HSE run on CuMoO4 in Cmcm finished: calculated minimum direct band gap = 3.71 eV
HSE run on LiAsN2 in I-42d finished: calculated minimum direct band gap = 5.08 eV, bandgap calculated with spin–orbit coupling (SOC) = 5.07 eV
HSE run on tetragonal Zn₂BeSi₃As₆ in I4̄2d, No. 122 finished: calculated minimum direct band gap = 1.71 eV
HSE run on tetragonal TaSn₂Ba₃KO₁₀ in I4mm, No. 107 finished: calculated minimum direct band gap = 3.35 eV
HSE run on CaSiS3 in C2/c finished: calculated minimum direct band gap = 3.66 eV
PBE0 run on tetragonal calcium tetrafluoroborate in I4̄m2, No. 119 finished: calculated minimum direct band gap = 11.65 eV, mass density = 2.57 g/cc
r2SCANh run on BaPdSe2 in Cmcm finished: calculated minimum direct band gap = 1.02 eV, bandgap calculated with spin–orbit coupling (SOC) = 0.99 eV, mass density = 5.80 g/cc, energy above the lowest-energy combination of other phases = 20 meV atom⁻¹
HSE run on orthorhombic Al₆Zn₂Cu₃Li₃S₁₄ in C222, No. 21 finished: calculated minimum direct band gap = 3.23 eV, mass density = 2.94 g/cc, energy above the lowest-energy combination of other phases = 35 meV atom⁻¹
HSE run on orthorhombic ZnTlOF₃ in Pmn2₁, No. 31 finished: calculated minimum direct band gap = 2.02 eV, bandgap calculated with spin–orbit coupling (SOC) = 2.00 eV
HSE run on tetragonal Si₂₄O₅₀ in P4/mmm, No. 123 finished: calculated minimum direct band gap = 5.37 eV
HSE run on triclinic B₂TeO₆ in P1̄, No. 2 finished: calculated minimum direct band gap = 5.34 eV
HSE run on tetragonal La₂TlO₂ in I4/mmm, No. 139 finished: calculated minimum direct band gap = 0.34 eV
HSE run on BaMoS4 in I41/a finished: calculated minimum direct band gap = 1.75 eV
r²SCAN run on monoclinic CoLa₂LiO₆ in P2₁/c, No. 14 finished: calculated minimum direct band gap = 0.35 eV
HSE run on TeSe3O in P1 finished: calculated minimum direct band gap = 2.13 eV
r2SCAN+rVV10 run on orthorhombic copper metasilicate in Pmma, No. 51 finished: calculated minimum direct band gap = 1.76 eV [experiment: CuSiO3 (dehydrated dioptase, R-3): band gap 3.52 eV (powder, 300 K, UV-VIS reflectance)]